Crystal, Symmetry, System, Theory, Remark, Highest-frequency Γ mode without LO–TO splitting [cm^-1], measured
In3Al2P3As2, R3m, at 6 GPa, HSE06 hybrid DFT, without LO-TO splitting, 478, -
Ge3Ir2Pd, P4/mmm, -, DFT (PBEsol), without LO-TO splitting, 214, -
La3S6Y, P3m1, biaxially strained by -1% in the (11-20) plane, r2SCAN meta-GGA, without LO-TO splitting, 295, -
GaO2STi4, P-6m2, -, MACE-MPA-0 (machine-learned potential), doubtful: it relaxed to a cell whose proportions differ from the given one's by over 8%; without LO-TO splitting, 373, -
C4GePb5, I-4m2, -, DFT (PBEsol), without LO-TO splitting, 509, -
Hf2SnTa, Cmcm, -, DFT (PBEsol), without LO-TO splitting, 200, -
MgYAu2Cd2, P-3m1, +1.5% biaxial strain in the (0001) plane, HSE12, without LO-TO splitting, 234, -
NbTiVW, F-43m, biaxially strained by -1.5% in the (001) plane, r2SCAN meta-GGA, without LO-TO splitting, 246, -
AgBa2ReO6, Fm-3m, -, vdW-DF3-opt2, without LO-TO splitting, 808, -
GeSi2Sn3, Imm2, -, r2SCAN meta-GGA, without LO-TO splitting, 352, -
Na7NbO6, R3, -, DFT (PBEsol), without LO-TO splitting, 643, -
Li2Te, P63/mmc, -, DFT (PBEsol), without LO-TO splitting, 482, -
F6NbZn, P312, P = 20 GPa, SevenNet-l3i5 (machine-learned potential), without LO-TO splitting, 660, -
ordered Ga0.2Al0.8P0.4As0.6, I-4m2, -, PET-OMat-S (machine-learned potential), without LO-TO splitting, 424, -
In2LaO6Sc, R-3, "under uniaxial strain of +1.6% in the [11-20] direction, other dimensions fixed", r2SCAN meta-GGA, without LO-TO splitting, 578, -
LiRhSiZr, F-43m, -, PET-MAD-S 1.6 (machine-learned potential), without LO-TO splitting, 383, -
SiS2, P6322, -, rev-vdW-DF2, without LO-TO splitting, 616, "SiS2 (bulk chain structure of edge-sharing tetrahedra, Ibam): highest zone-centre phonon 630 cm⁻¹ (Raman)"
MoP, P-6m2, +2.4% uniaxial strain along [1-100], DFT-LDA, without LO-TO splitting, 419, "unstrained MoP (P-6m2): highest zone-centre phonon 409 cm⁻¹ (single crystal, Raman at room temperature)"
IrMo2Si3, P4/mmm, biaxially strained by +3% in the (110) plane, HSE03, without LO-TO splitting, 364, -
HK3O4Se, P-43m, -, r2SCAN meta-GGA, without LO-TO splitting, 854, -
ordered Hg0.5Zn0.5S0.5Se0.5, R3m, -, PET-OMAD-S (machine-learned potential), without LO-TO splitting, 291, -
S6Sn3Te2Ti, P3m1, -, r²SCAN+D3(BJ), without LO-TO splitting, 352, -
WMo2Cr, P4/mmm, -, DFT-LDA, without LO-TO splitting, 261, -
Ba2GaO6Ru, Fm-3m, -, HSE06 hybrid DFT, not the ground state; without LO-TO splitting, 758, -
MnW3, Fm-3m, -, SevenNet-l3i5 (machine-learned potential), without LO-TO splitting, 161, -
HfS6Sn2, P-31m, at the lattice parameters of HfTi2S6, r²SCAN+D3(BJ), without LO-TO splitting, 371, -
Cu2Ti, Fd-3m, -, SevenNet-l3i5 (machine-learned potential), without LO-TO splitting, 375, -
Co3N, P6322, -, DFT (PBEsol), without LO-TO splitting, 592, -
AlBaCuSi2, I-4m2, -, SG4, without LO-TO splitting, 366, -
Hg4SSeTe2, I-42m, -, PET-MAD-S 1.6 (machine-learned potential), without LO-TO splitting, 224, -
Bi2O4Sr, C2/m, -, rVV10, without LO-TO splitting, 627, -
AuLaSe2, C2/m, -, r2SCAN meta-GGA, without LO-TO splitting, 233, -